DFT results

## tetragonal CaBiAlO₄ in I4mm, No. 107
r²SCAN results
net magnetization: 0.00 μ_B/atom

## monoclinic (C₆H₈N₂)(I₂) in C2/m, No. 12
r2SCAN+D4 results
net magnetization: 0.00 μ_B/atom

## rhombohedral Y₂TiAl₃ in R-3m, No. 166
r²SCAN results
net magnetization: 0.00 μ_B/atom

## tetragonal Zn₂BPN₄ in I-4, No. 82
r2SCAN+rVV10 results
net magnetization: 0.00 μ_B/atom

## rhombohedral CoTcO₃ in R3, No. 146
r²SCAN results
remark: the magnetic order is undecided
net magnetization: 0.00 μ_B/atom

## orthorhombic BaLu₂ZnO₅ in Pmmn, No. 59
r²SCAN results
net magnetization: 0.00 μ_B/atom

## BaSrCo2O5 in Pmmm
r2SCAN+U results
net magnetization: 0.00 μ_B/atom

## cubic V₃Pt in Pm-3m, No. 221
PBE results
net magnetization: 0.00 μ_B/atom

## monoclinic Ra₂LaNbO₆ in C2/m, No. 12
HSE06 results
net magnetization: 0.00 μ_B/atom

## orthorhombic MgCuBe in Imma, No. 74
PBE results
net magnetization: 0.00 μ_B/atom

## trigonal ArCr₂CBr₂ in P-3m1, No. 164
r2SCAN+rVV10 results
net magnetization: 0.00 μ_B/atom

## hexagonal TiRh₆Si₄ in P-6m2, No. 187
r²SCAN results
net magnetization: 0.00 μ_B/atom

## cubic Ba₂BiNbO₆ in Fm-3m, No. 225
r²SCAN results
net magnetization: 0.00 μ_B/atom

## CuFeCr4S8 in F-43m
PBE results
net magnetization: 0.50 μ_B/atom
lab value: Fe0.5Cu0.5Cr2S4 (alloy, F-43m): saturation moment per atom = 0.4571 μB (4 K, SQUID magnetometry)

## CsAuCl4 in I4/mcm
PBE results
net magnetization: 0.00 μ_B/atom

## orthorhombic Rb₃MnFeSe₄ in Cmm2, No. 35
r²SCAN results
net magnetization: 0.00 μ_B/atom

## orthorhombic Mn₃Ga₂Al in Cmmm, No. 65
PBE results
net magnetization: 1.23 μ_B/atom

## rhombohedral YSiTe₃ in R-3, No. 148
r2SCAN+rVV10 results
net magnetization: 0.00 μ_B/atom

## orthorhombic TaNb₂Os₄Ir in Cmmm, No. 65
r²SCAN results
net magnetization: 0.00 μ_B/atom

## tetragonal YIr₂B₂C in I4/mmm, No. 139
r²SCAN results
net magnetization: 0.00 μ_B/atom

## cubic NiMnO₃ in Pm-3m, No. 221
r²SCAN results
net magnetization: 0.78 μ_B/atom
lab value: NiMnO3 (R-3): saturation moment per atom = 0.152 μB (0 K)

## monoclinic Gd₂CoMnO₆ in P2₁/c, No. 14
PBE results
net magnetization: 0.00 μ_B/atom

## rhombohedral Mn₃Ni₃As₂ in R3m, No. 160
r²SCAN results
remark: the magnetic order is undecided
net magnetization: 0.00 μ_B/atom

## triclinic Ca₄TiN₄ in P-1, No. 2
r²SCAN results
net magnetization: 0.00 μ_B/atom